PBE predicts that B4 C1 V3 [R-3m, No. 166] has a cell volume per atom of 8 Å³ per atom.
PBE gives Be1 Ca1 F4 [I41/amd, No. 141] a cell volume per atom of 13 Å³ per atom.
r2SCAN gives Ti3Nb2BSb3 [P63/mcm] a cell volume per atom of 17 Å³ per atom.
r2SCAN+rVV10 gives Ca2GeICl4 [P-3m1] a cell volume per atom of 29 Å³ per atom.
r2SCAN predicts that Fe3 Na7 O8 [C2, No. 5] has a cell volume per atom of 13 Å³ per atom. As measured, Fe3 Na7 O8 (P-1) has a volume of 13.89 Å³/atom (diffraction).
PBE predicts that In1 Mn1 Ni2 [Fm-3m, No. 225] has a cell volume per atom of 14 Å³ per atom. Experiment gives In1 Mn1 Ni2 (Fm-3m) a volume of 13.96 Å³/atom (diffraction).
r2SCAN gives B1 Be3 Pd1 [P213, No. 198] a cell volume per atom of 9 Å³ per atom.
PBE gives Cs1 In1 S2 [I-4, No. 82] a cell volume per atom of 33 Å³ per atom.
r2SCAN+U predicts that Co1 O6 Ru1 Sr2 [C2/m, No. 12] has a cell volume per atom of 12 Å³ per atom.
PBE predicts that Cu4 Fe1 S5 [P2, No. 3] has a cell volume per atom of 18 Å³ per atom.
r2SCAN predicts that Ca3 La2 N3 [I4/mmm, No. 139] has a cell volume per atom of 22 Å³ per atom.
PBE predicts that K1 Nd1 Te2 [Fd-3m, No. 227] has a cell volume per atom of 38 Å³ per atom. In the lab, K1 Nd1 Te2 (R-3m) shows a volume of 36.97 Å³/atom (diffraction).
r2SCAN predicts that C6 Pt1 Th1 [P-3m1, No. 164] has a cell volume per atom of 13 Å³ per atom.
LDA gives H7 Rh1 Sr1 [C2, No. 5] a cell volume per atom of 9 Å³ per atom.
r2SCAN gives FeSi2 [Cmcm] a cell volume per atom of 12 Å³ per atom. Experiment gives FeSi2 (P4/mmm) a volume of 12.88 Å³/atom (diffraction).
r2SCAN predicts that Ba1 P2 Pd2 [I4/mmm, No. 139] has a cell volume per atom of 19 Å³ per atom.
r2SCAN predicts that Cu1 F4 Li2 [P2/c, No. 13] has a cell volume per atom of 10 Å³ per atom.
PBE gives InAlF4 [F-43m] a cell volume per atom of 42 Å³ per atom.
r2SCAN+rVV10 gives PbTaO4 [C2/c] a cell volume per atom of 13 Å³ per atom.
PBE predicts that Au1 Te2 U1 [P3m1, No. 156] has a cell volume per atom of 32 Å³ per atom.
r2SCAN+rVV10 gives FeBr2·2H2O [C2/m, No. 12] a cell volume per atom of 14 Å³ per atom.
r2SCAN predicts that Al2 As2 Na2 O1 [P-6m2, No. 187] (spin-unpolarized) has a cell volume per atom of 19 Å³ per atom.
r2SCAN predicts that Cu1 Hf1 Rb1 S3 [Cmcm, No. 63] has a cell volume per atom of 22 Å³ per atom.
r2SCAN gives FeZrF6 [R-3] a cell volume per atom of 15 Å³ per atom.